Simulation summary

Compound  Symmetry  System  experimental value  Functional  Remark  Result
ZrNb6N7  R-3m, rhombohedral  -  -  DFT-PBE  -  density of states N(E) averaged over approximately E_F ± 0.4 eV 0.450 states/eV per atom
RuRhAl2  P2/m, monoclinic  -  -  DFT-PBEsol  -  density of states N(E) averaged over approximately E_F ± 0.4 eV 0.366 states/eV per atom
HfTi2W3N6  P3m1, trigonal  -1% equibiaxial strain in (0001)  -  DFT-PBEsol  -  density of states N(E) averaged over approximately E_F ± 0.4 eV 0.359 states/eV per atom; E(ε) − E(0) 4.239 meV atom⁻¹; average in-plane stress (tensile positive) -6.857 GPa
LaIr3GeSi  P6/mmm, hexagonal  -  -  LAK  doubtful  density of states N(E) averaged over approximately E_F ± 0.4 eV 0.275 states/eV per atom
WMoTe4  Pm, monoclinic  -  -  DFT (LDA)  -  density of states N(E) averaged over approximately E_F ± 0.4 eV 0.345 states/eV per atom
ZrTa2C3  C2/c, monoclinic  -  -  SCAN  -  density of states N(E) averaged over approximately E_F ± 0.4 eV 0.272 states/eV per atom
RuPtCu2Al8  C222, orthorhombic  -1.5% equibiaxial strain in (001)  -  DFT (LDA)  -  density of states N(E) averaged over approximately E_F ± 0.4 eV 0.407 states/eV per atom; E(ε) − E(0) 4.514 meV atom⁻¹; average in-plane stress (tensile positive) -3.705 GPa
NiCr2O4  Fd-3m  -  NiCr2O4 (Fddd): ordered moment 1.83 μB (for Ni, 2 K, neutron powder diffraction)  optB88-vdW  -  density of states N(E) averaged over approximately E_F ± 0.4 eV 0.502 states/eV per atom; spin polarization around the Fermi energy 98.92 %; maximum site-projected spin moment 2.623 μ_B
Pt5SSe5Te4  P3m1, trigonal  -1% equibiaxial strain in (0001)  -  PBE+D3(BJ)  -  density of states N(E) averaged over approximately E_F ± 0.4 eV 0.329 states/eV per atom; E(ε) − E(0) 2.225 meV atom⁻¹; average in-plane stress (tensile positive) -1.687 GPa
V4AlC3  P63/mmc, hexagonal  cell parameters taken from V4InC3  -  TPSS  -  density of states N(E) averaged over approximately E_F ± 0.4 eV 0.457 states/eV per atom
Ta8Nb2B5  C2/m, monoclinic  -  -  DFT-PBEsol  -  density of states N(E) averaged over approximately E_F ± 0.4 eV 0.617 states/eV per atom
HfCSi2Te8  P3m1, trigonal  -  -  rev-vdW-DF2  -  density of states N(E) averaged over approximately E_F ± 0.4 eV 0.658 states/eV per atom
MnSe  F-43m  spins ferromagnetic  -  DFT (LDA)  doubtful  density of states N(E) averaged over approximately E_F ± 0.4 eV 0.876 states/eV per atom
Nb3Mo3Co7  R3m, rhombohedral  -  -  DFT-PBE  -  density of states N(E) averaged over approximately E_F ± 0.4 eV 1.273 states/eV per atom
Mo4AlSe8  F-43m, cubic  initial space group Imm2  -  SCAN  doubtful: the cell's symmetry or starting geometry may have kept it from a lower structure  density of states N(E) averaged over approximately E_F ± 0.4 eV 0.355 states/eV per atom; spin polarization around the Fermi energy -43.79 %; maximum site-projected spin moment 0.237 μ_B; total-energy difference E − E_F-43m 0.00 meV atom⁻¹
VNb5N6  P-6m2  -2% biaxial strain in the (11-20) plane  -  WC  -  density of states N(E) averaged over approximately E_F ± 0.4 eV 0.276 states/eV per atom
CoNi2B3  Cmcm  -  -  DFT-PBEsol  -  density of states N(E) averaged over approximately E_F ± 0.4 eV 0.411 states/eV per atom; ΔE relative to the Amm2 configuration 0.711 meV atom⁻¹
TiMoSe2Te2  Pm, monoclinic  -  -  DFT (LDA)  -  density of states N(E) averaged over approximately E_F ± 0.4 eV 0.631 states/eV per atom
FeNiSSe  Pmm2, orthorhombic  -1% equibiaxial strain in (001)  -  rev-vdW-DF2  -  density of states N(E) averaged over approximately E_F ± 0.4 eV 0.744 states/eV per atom; maximum site-projected spin moment 1.886 μ_B; E(ε) − E(0) 1.423 meV atom⁻¹; average in-plane stress (tensile positive) -1.140 GPa
platinum diantimonide  Pa-3, cubic  cell parameters taken from AuSb2  -  DFT (LDA)  -  density of states N(E) averaged over approximately E_F ± 0.4 eV 0.242 states/eV per atom
Se2MoO9  Cmmm, orthorhombic  external pressure of 9 GPa  -  DFT-r2SCAN  -  density of states N(E) averaged over approximately E_F ± 0.4 eV 0.116 states/eV per atom
Cu2STe  Cm, monoclinic  cell parameters taken from Mn2STe  -  DFT (LDA)  -  density of states N(E) averaged over approximately E_F ± 0.4 eV 0.766 states/eV per atom
Si3C2Ge  Cm, monoclinic  +0.75% equibiaxial strain in (001)  -  DFT (LDA)  -  density of states N(E) averaged over approximately E_F ± 0.4 eV 0.126 states/eV per atom
CaMg4Y  P-6m2, hexagonal  +1.6% equibiaxial strain in (0001)  -  DFT-PBE  -  density of states N(E) averaged over approximately E_F ± 0.4 eV 0.836 states/eV per atom